[HSE12] yuanjiangite (AuSn), under uniaxial strain of +1% in the [0001] direction, other dimensions fixed: density of states within about 0.2 eV of the Fermi level = 0.312 states/eV per atom, mean Fermi velocity = 11.94 10⁵ m/s, energy relative to the unstrained cell = 0.957 meV/atom, uniaxial stress, positive in tension = 1.471 GPa
[TM] L12 MnNi3, -0.8% biaxial strain parallel to (001): density of states within about 0.2 eV of the Fermi level = 0.761 states/eV per atom, mean Fermi velocity = 3.240 10⁵ m/s, spin polarisation near the Fermi level = 10.25 %, largest spin moment on one atom = 3.284 μB, energy relative to the unstrained cell = 1.232 meV/atom, mean in-plane stress, positive in tension = -2.000 GPa; vs experimental value: unstrained MnNi3 (Pm-3m): ordered moment 3.2 μB (for Mn, ordered alloy)
[DFT-PBEsol] PdCu2Ga (space group P4/mmm): formation energy = -0.3 eV/atom
[HISS] Cd3ZnSeTe3 (space group #160): calculated smallest direct gap = 1.638 eV
[r2SCAN+D3(BJ)] potassium rubidium palladium oxide KRbPdO2 (space group #12) (remark: doubtful: it includes the strain energy of another functional's geometry): formation energy = -1.2 eV/atom
[r2SCAN+D3(BJ)] TeSe3O8 (space group #40), [010] axis strained uniaxially by -1%: energy relative to the unstrained cell = 0.134 meV/atom, uniaxial stress, positive in tension = -0.284 GPa
[DFT (LDA)] LiHfRhPb intermetallic (space group #216): calculated band gap = 1.3 eV
[PET-OMat-S (machine-learned potential)] Ti2FeCoAl8 intermetallic (space group #139) (remark: without LO-TO splitting): highest zone-center phonon frequency = 408 cm-1
[DFT-HSE06] chalcopyrite AgGaSe2 (space group I-42d), at 6 GPa (remark: without LO-TO splitting): highest zone-center phonon frequency = 279 cm-1; vs experimental value: AgGaSe2 (I-42d) at ambient pressure: highest zone-centre phonon 252.1 cm⁻¹ (polarised infrared spectroscopy)
[LDA (VWN)] molybdenum tungsten nitride Mo3WN2 (space group #25): density of states within about 0.2 eV of the Fermi level = 0.376 states/eV per atom
[Stillinger-Weber (force field)] Cd2SeTe (space group #156): lowest optical phonon at the zone centre (negative if imaginary) = 40.76 cm⁻¹
[rVV10] 4H-SnS2 (space group #186): volume = 24 Å³/atom
[DFT-PBEsol] RbCaCl3 (space group Pm-3m) (remark: without LO-TO splitting): highest zone-center phonon frequency = 279 cm-1
[MACE-MPA-0+D3(BJ) (machine-learned potential)] indium niobium oxide InNbO4 (space group #119): formation energy = -2.3 eV/atom
[DFT-PBEsol] NaDyS2 (space group R-3m), -1% biaxial strain in the (11-20) plane: volume = 22 Å³/atom
[RPA@r2SCAN] PbSiO4 (space group #65): formation energy = -1.7 eV/atom